DFT results

DFT-r2SCAN run on orthorhombic FeBiBa2S5 (space group Pnma) finished: E_form = -1.44 eV per atom
MACE-MPA-0 (a learned potential that was trained on PBE), at its own relaxed structure and not DFT's run on rock-salt AgF (space group Fm-3m) finished: E_form = -0.95 eV per atom; vs experimental value: formation enthalpy = -205 kJ/mol (at 298 K, from a thermochemical table)
DFT-PBEsol run on ZrIr (space group Pm-3m) finished: E_form = -0.76 eV per atom
r2SCANh run on orthorhombic GaGd4SbS9 (space group Aea2) finished: E_form = -1.81 eV per atom